Calculated properties

compound & symmetry & system & measured & functional & result \\
\hline
tetragonal HfZrZn2 & P4mm, No. 99 & - & - & DFT (PBEsol) & resistivity times mean free path, ρλ (mean over directions) 12.10 10⁻¹⁶ Ω m²; resistivity times mean free path, ρλ (in the basal plane) 9.213 10⁻¹⁶ Ω m²; resistivity times mean free path, ρλ (along c) 32.32 10⁻¹⁶ Ω m²; Poisson's ratio (Hill average) 0.305; longitudinal speed of sound in a polycrystal 4.277 km/s; transverse speed of sound in a polycrystal 2.266 km/s \\
monoclinic gallium niobate & C2/m, No. 12 & - & GaNbO4 (C2): volume 12.59 Å³/atom (diffraction) & DFT (r2SCAN) & volume 12.5 Å³/atom \\
tetragonal RhCo5 & P4/mmm, No. 123 & - & - & TM & density of states within about 0.2 eV of the Fermi level 1.070 states/eV per atom; spin polarisation near the Fermi level -61.91 %; largest spin moment on one atom 1.833 μB \\
hexagonal LaPd2Ag3 & P6/mmm, No. 191 & - & - & OFR2 & theoretical band gap 0.00 eV \\
GeMoO4 & I41md & - & - & hybrid DFT (HSE06) & volume 10.3 Å³/atom \\
hexagonal VIrCo & P63/mmc, No. 194 & under biaxial strain of -1.5% in the (0001) plane & - & DFT (r2SCAN) & density of states within about 0.2 eV of the Fermi level 0.679 states/eV per atom; energy relative to the unstrained cell 11.86 meV/atom; mean in-plane stress, positive in tension -10.44 GPa \\
monoclinic Cs2Ac2SeS3 & Pm, No. 6 & +1.6% uniaxial deformation along [100], cell otherwise fixed & - & DFT (PBEsol) & theoretical band gap 2.38 eV \\
monoclinic Sc2In2Se5S & Cm, No. 8 & using the Y2In2Se5S cell parameters & - & r2SCAN+D3(BJ) & lowest optical phonon at the zone centre (negative if imaginary) 32.14 cm⁻¹ \\